DFT results

Formula & Symmetry & Case & Theory & Remark & Mean atomic volume [Å³/atom] & measured \\
\hline
C12H8N2O4 & P-1, No. 2 & - & HSE06+D3(BJ) & - & 9 & volume = 9.78 Å³/atom (298 K, diffraction) \\
Ga2AlIn3P3Sb3 & P31m, No. 157 & - & PBEsol & - & 27 & - \\
SnGe5SeTe5 & Cm & +1.5% uniaxial strain along [001] & PBEsol & - & 26 & - \\
Mn3CoFe2 & P2/m, No. 10 & - & LDA & not the ground state; doubtful & 10 & - \\
TiTaSe4 & P2/m, No. 10 & - & rev-vdW-DF2 & - & 22 & - \\
Rh3CaGe2 & P6/mmm, No. 191 & - & HISS & - & 17 & - \\
Ga2Ni4GdLa & P-6m2, No. 187 & - & r2SCAN & - & 17 & - \\
NiCo5S8 & F-43m, No. 216 & - & PBEsol & - & 14 & - \\